{"compound": "(010) Ga3AsSb2 surface", "space_group": "#44", "system": "6.4 Å thin film", "method": "LDA", "electron affinity χ [eV]": 4.96}
{"compound": "(11-20) Nb2CN surface", "space_group": "#156", "system": "8.1 Å thin film", "method": "r2SCAN", "remark": "doubtful: it includes the strain energy of another functional's geometry", "surface formation energy [J/m2]": 1.55}
{"compound": "TiV2H4", "space_group": "I41/a", "method": "r2SCAN", "ρ_calc [g/cm³]": 4.881, "mean distance to the closest neighbouring atom [Å]": 1.812, "a-axis length [Å]": 5.186, "unit cell dimension c [Å]": 7.782, "Ti–neighbour distance averaged over the 8 closest atoms [Å]": 1.933}
{"compound": "TiSnS3Se", "space_group": "#156", "system": "neutral Ti on the Sn site, 24-atom supercell at +1.6% (0001) epitaxial strain", "method": "PBE+rVV10L", "calculated gap between the highest occupied and lowest unoccupied levels [eV]": 0.000}
{"compound": "KAuC2N2", "space_group": "#148", "system": "Sr-for-K substitution (site 1 of 2), 1/6 substitution", "method": "MACE-MPA-0 (machine-learned potential)", "ΔE_sub [eV]": -2.14}
{"compound": "Ni3N", "space_group": "P6322", "method": "BLYP", "density of states within about 0.4 eV of the Fermi energy [states/eV per atom]": 0.656}
{"compound": "(100) ordered Si0.5Ge0.5 surface", "space_group": "#119", "system": "d_slab = 3.9 Å, hydrogen termination", "method": "r2SCAN", "valence band maximum below the vacuum level [eV]": 5.13}
{"compound": "(010) ordered Zr0.5Ti0.5Si2 surface", "space_group": "#11", "system": "7.3 Å thin film", "method": "PBE", "surface formation energy [J/m2]": 1.54}
{"compound": "(010) InGa2P3 surface", "space_group": "#44", "system": "5.9 Å thin film", "method": "WC", "electron affinity χ [eV]": 5.18}
{"compound": "ordered Mg0.8Zn0.2O", "space_group": "#71", "method": "LDA", "static k value": 11.3}
{"compound": "hexagonal lanthanum(III) oxide", "space_group": "#164", "system": "N-for-O substitution (6-fold site), 1/18 substitution", "method": "PBE0@PBE", "remark": "doubtful", "calculated maximum gap around the Fermi energy [eV]": 2.656, "experiment": "undoped La2O3 (P-3m1): band gap 5.4 eV (single crystal, optical absorption edge)"}
{"compound": "(110) rock-salt aluminium nitride surface", "system": "17.2 Å thin film", "method": "PET-OMat-S (machine-learned potential)", "surface formation energy [J/m2]": 3.12}
{"compound": "NbMo2S3Se3", "space_group": "#156", "system": "neutral Mo on the Nb site, pure-element reservoirs, 36-atom supercell", "method": "SCAN", "remark": "doubtful: it includes the strain energy of another functional's geometry", "E_f [eV]": 0.38}
{"compound": "MgCd2ZnS4", "space_group": "#156", "method": "PBEsol", "V/N [A^3/atom]": 22.8}
{"compound": "Al2SbAs", "space_group": "P4mm", "method": "PBE+D3(BJ)", "remark": "doubtful", "density of states within about 0.2 eV of the Fermi energy [states/eV per atom]": 0.116}
{"compound": "(110) YSc2In2N5 surface", "space_group": "#107", "system": "7.0 Å thin film", "method": "revTPSS", "valence band maximum below the vacuum level [eV]": 3.81}
{"compound": "HgIn2", "system": "(100)-oriented slab, ca. 9 Å thick, outermost mercury exchanged for zinc", "method": "PBEsol", "E_vac − EF [eV]": 4.07}
{"compound": "fcc metallic silver", "method": "PBE", "remark": "doubtful", "density of states within about 0.4 eV of the Fermi energy [states/eV per atom]": 0.255}
{"compound": "LaYLuScO6", "space_group": "R3", "method": "PBEsol", "V/N [A^3/atom]": 15.6}
{"compound": "boron nitride", "space_group": "#187", "system": "isolated sheet, 3 ML", "method": "HSE06", "calculated Eg (direct) [eV]": 5.932, "experiment": "BN (hexagonal layered, P63/mmc): smallest direct gap 6.36 eV (film, 300 K, photocurrent excitation spectroscopy)"}
{"compound": "Co3NiB2", "space_group": "#42", "method": "revPBE", "magnetic moment per atom [Bohr magnetons per atom]": 0.42}
{"compound": "(010) PdNiGeSi surface", "space_group": "#26", "system": "12.1 Å thin film", "method": "PBE", "density of states within about 0.2 eV of the Fermi energy [states/eV per atom]": 0.425}
{"compound": "metallic lithium", "system": "(110)-oriented slab, ~11 Å thick", "method": "PBE", "E_vac − EF [eV]": 2.96}
{"compound": "zirconium(IV) selenide", "space_group": "#14", "method": "PBEsol", "a-axis length [Å]": 6.290, "unit-cell parameter b [Å]": 6.667, "unit cell dimension c [Å]": 6.561, "ρ_calc [g/cm³]": 6.078, "mean distance to the closest neighbouring atom [Å]": 2.648, "lattice angle β of the conventional cell [deg]": 98.29, "experiment": "ZrSe2 (hexagonal, P-3m1): density 5.48 g/cm³"}
{"compound": "NbSnSeS3", "space_group": "Pm", "method": "rVV10", "electronic density of states at the Fermi level N(EF) [states/eV per atom]": 0.479}
{"compound": "aluminium oxide", "space_group": "#148", "method": "PBEsol", "a-axis length [Å]": 4.814, "unit cell dimension c [Å]": 13.45}
{"compound": "Hf2GeN2O3", "space_group": "#36", "method": "PBE", "remark": "doubtful", "hole effective mass mh* harmonically averaged over directions [m_0]": 2.315}
{"compound": "(110) NbBi surface", "space_group": "#109", "system": "5.5 Å thin film", "method": "PBE", "mean distance to the closest neighbouring atom [Å]": 2.787, "height difference between the highest and lowest nuclei in the film [Å]": 4.179, "minimum distance between any two atoms [Å]": 2.587}
{"compound": "CoPt", "system": "(11-20) film, about 8 Å thick ({110} on the underlying cubic axes), with Ir for the outermost Co", "method": "r2SCAN", "density of states within about 0.2 eV of the Fermi energy [states/eV per atom]": 0.929, "electron spin polarization in an energy window around EF [%]": -38.98, "highest spin moment of any atom [Bohr magnetons]": 2.186}
{"compound": "NiPt", "space_group": "#166", "system": "Ir-for-Pt substitution, 1/16 substitution", "method": "LDA", "remark": "doubtful", "net μ_spin per cell [Bohr magnetons]": 14.04}
{"compound": "SnGe3SSe3", "space_group": "#160", "method": "r2SCAN+rVV10", "me* [m_0]": 0.21}
{"compound": "NaAlTe2", "space_group": "#38", "system": "I-for-Te substitution (4-fold site), 1/18 substitution", "method": "SevenNet-l3i5 (machine-learned potential)", "remark": "doubtful: it includes the strain energy of another functional's geometry", "ΔE_sub [eV]": -0.04}